Simulation summary

compound; space group; system; theory; remark; result; expt.
Pt2Ge3; P-3m1; on the lattice of Ni2Ge3; GGA-PBE; -; resistivity times mean free path, ρλ (along c) 11.12 10⁻¹⁶ Ω m²; -
Li2AuSn; F-43m; -; GGA-PBEsol; without LO-TO splitting; highest zone-center phonon frequency 345 cm-1; -
hafnium vanadium nitride HfVN2; P-6m2; -; PET-OMat-S (machine-learned potential); -; lowest optical phonon at the zone centre (negative if imaginary) 164.2 cm⁻¹; -
yttrium chromium tin oxide YCrSnO5; P-1; -; PBE+U; -; largest spin moment on one atom 1.120 μB; -
Ba1 Ge3 O9 Sr2; P4/mmm; biaxial ε∥ = +1.5%, (110) plane; rigid-ion Morse (force field); -; volume 11.7 Å³/atom; -
magnesium zinc oxide Mg5ZnO6; Cmmm; biaxial ε∥ = +0.5%, (001) plane; GGA-PBEsol; -; "energy relative to the unstrained cell 0.384 meV/atom; mean in-plane stress, positive in tension 1.552 GPa"; -
gallium selenide Ga6Se7; P21/m; -; GGA-PBEsol; -; formation energy -0.45 eV/atom; -
In3Ag5O4; C2/m; -; GGA-PBE; -; "density 6.439 g/cm³; mean distance to the nearest neighbour 2.139 Å; lattice constant a 11.71 Å; lattice constant b 7.577 Å; lattice constant c 6.421 Å; β of the conventional cell 120.9 °"; -
intermetallic AlCd2; I4/mmm; -; GGA-PBEsol; -; lowest optical phonon at the zone centre (negative if imaginary) 89.60 cm⁻¹; -
Bi1 Hf1 K1 O6 Sr1; F-43m; (001)-plane biaxial strain: +2.25%, cell clamped out of plane; vdW-DF-cx; -; "energy relative to the unstrained cell 15.32 meV/atom; mean in-plane stress, positive in tension 7.109 GPa"; -
tin silicide SnSi3; R3m; +1.5% [0001] uniaxial strain; GFN1-xTB (tight binding); without LO-TO splitting; highest zone-center phonon frequency 444 cm-1; -
intermetallic Dy2Co5Al12; R-3m; -; GGA-PBE; -; "lattice constant a 8.838 Å; lattice constant c 12.95 Å"; -
scandium lutetium oxide ScLuO3; R-3c; -; r²SCAN; -; volume 13.3 Å³/atom; -
V2WTiO8; Pm; -; HSE; -; net magnetic moment 0.25 μB/atom; -
C40 VSi2; P6222; -; GGA-PBEsol; -; "density 4.725 g/cm³; mean distance to the nearest neighbour 2.477 Å; lattice constant a 4.538 Å; lattice constant c 6.332 Å; mean distance from the V site to its 10 nearest neighbours 2.569 Å"; density = 4.628 g/cm³ (C40, X-ray), a = 4.56, c = 6.36 Å (C40)
CaCu5-type lanthanum pentanickel; P6/mmm; biaxial ε∥ = -1.6%, (0001) plane; WC; -; net magnetic moment 0.18 μB/atom; -
potassium aluminum hafnium oxide KAlHf2O6; P4/mmm; -; r²SCAN; -; formation energy -2.71 eV/atom; -
SnPbZrTiO6; Imm2; -2.4% biaxial strain in the (001) plane; r²SCAN; -; "lattice constant a 5.484 Å; lattice constant b 5.542 Å; lattice constant c 9.162 Å; density 6.691 g/cm³; mean distance to the nearest neighbour 2.005 Å; shortest distance from O to its first shell of neighbours 1.755 Å"; -
Pb8 Se7 Te1; C2/m; -; PET-OMAD-S (machine-learned potential); -; formation energy -0.51 eV/atom; -
indium gallium arsenide InGaAs2; R3m; constrained to the InGaSb2 lattice; HSE; -; calculated band gap 0.00 eV; unstrained Ga0.5In0.5As (alloy, F-43m): band gap = 0.81 eV
Ba2ZnWO6; Fm-3m; -; GGA-PBEsol; -; "density 7.776 g/cm³; mean distance to the nearest neighbour 2.135 Å; lattice constant a 8.090 Å; mean distance from the Zn site to its 6 nearest neighbours 2.115 Å"; a = 8.122 Å (experimental value quoted from Iwakura et al.)
CrSb (chromium antimonide); Pnma; 10 GPa; GGA-PBEsol; -; "density of states within about 0.2 eV of the Fermi level 0.547 states/eV per atom; spin polarisation near the Fermi level -28.08 %; largest spin moment on one atom 2.334 μB; enthalpy relative to the P63/mmc structure -18.07 meV/atom"; CrSb (P63/mmc) at ambient pressure: ordered moment = 2.5 μB (for Cr, 5 K, neutron powder diffraction)
GeZr2TiO8; C2/m; -; GGA-PBE; -; hole mass (harmonic mean over directions) 1.852 m_e; -
magnesium cadmium telluride MgCdTe2; P-4m2; -; GGA-PBE; -; calculated smallest direct gap 1.373 eV; -